Computed values

HSE gives monoclinic HgCd3SSe3 (Cm, No. 8) a volume per atom of 28.2 Å^3/atom.
PET-MAD-S 1.6 (machine-learned potential) gives Th2N2BrCl (P4mm) a volume per atom of 20.6 Å^3/atom.
PET-OMAD-S (machine-learned potential) predicts that monoclinic Al4N3P (Pm, No. 6) ((001) biaxial strain, ε = +1.5%) has a volume per atom of 12.8 Å^3/atom.
GGA-PBEsol predicts that orthorhombic In2Al2P3As (Amm2, No. 38) has a volume per atom of 23.4 Å^3/atom.
PET-OMat-S (machine-learned potential) predicts that tetragonal ReAlSi (I4mm, No. 107) has a volume per atom of 13.7 Å^3/atom.
r²SCAN predicts that triclinic NaLiH2Se2 (P1, No. 1) has a volume per atom of 21.0 Å^3/atom.
r2SCAN+D3(BJ) gives monoclinic LiAlSe2O8 (C2/m, No. 12) a volume per atom of 11.2 Å^3/atom.
r²SCAN predicts that LaAuGa6 (P4/mmm) (-2% biaxial strain in the (100) plane) has a volume per atom of 19.3 Å^3/atom.
GGA-PBEsol predicts that tetragonal Ca3BeN2O (P4/mmm, No. 123) has a volume per atom of 14.0 Å^3/atom.
PET-MAD-S 1.6 (machine-learned potential) gives tetragonal V2Rh2ZnIn (P4mm, No. 99) a volume per atom of 15.0 Å^3/atom.
PET-OMat-S+D3(BJ) (machine-learned potential) predicts that cubic NS2 (Im-3, No. 204) has a volume per atom of 20.1 Å^3/atom.
PET-OMat-S (machine-learned potential) predicts that trigonal nickel monoaluminide (NiAl) (P3m1, No. 156) has a volume per atom of 12.8 Å^3/atom. Experimentally, NiAl (Pm-3m) has a volume of 11.96 Å³/atom (diffraction).
r2SCAN+D3(BJ)-ATM gives orthorhombic MgLaNO (Pmc21, No. 26) a volume per atom of 16.2 Å^3/atom.
r2SCAN+D3(BJ) gives MgV2Cl6 (C2/m) (remark: not the ground state) a volume per atom of 21.7 Å^3/atom.
HSE gives tetragonal Cs2SrMnI2Br4 (I4/mmm, No. 139) a volume per atom of 40.1 Å^3/atom.
PET-OMat-S (machine-learned potential) gives Ge5SSe2Te2 (R3m) (+2% biaxial strain in the (0001) plane) a volume per atom of 25.4 Å^3/atom.
GGA-PBEsol predicts that rhombohedral CrPdFe3Ni (R3m, No. 160) (remark: doubtful: the cells may be in different spin or electronic states, so their differences needn't come from the stated change) has a volume per atom of 11.9 Å^3/atom.
SevenNet-0 (machine-learned potential) predicts that Fe2BiSbO8 (Immm) has a volume per atom of 12.1 Å^3/atom.
HSE gives cubic MnGa (Pm-3m, No. 221) a volume per atom of 16.4 Å^3/atom.
r²SCAN gives Cu2CdGeTe4 (I-42m) (-0.8% uniaxial strain along [001]) a volume per atom of 28.6 Å^3/atom.
r²SCAN predicts that monoclinic CaMgLaWO6 (Cm, No. 8) has a volume per atom of 13.4 Å^3/atom.
HSE gives PbSnTe2 (R3m) (+1.2% uniaxial strain along [1-100]) a volume per atom of 35.1 Å^3/atom.
MS0 gives trigonal YIn2GaN4 (P3m1, No. 156) a volume per atom of 15.2 Å^3/atom.
r²SCAN predicts that orthorhombic Pt2PdSi (Fmmm, No. 69) has a volume per atom of 14.5 Å^3/atom.